DFT results

Crystal & Space group & Theory & Mean atomic volume [Å^3/atom] & lab value \\
\hline
CdHgZn$_{2}$Te$_{3}$Se & Pm & GAM & 33.4 & - \\
CuHgSI & Pna2$_{1}$ & PET-OMat-S (machine-learned potential) & 27.2 & volume 26.11 Å³/atom (diffraction) \\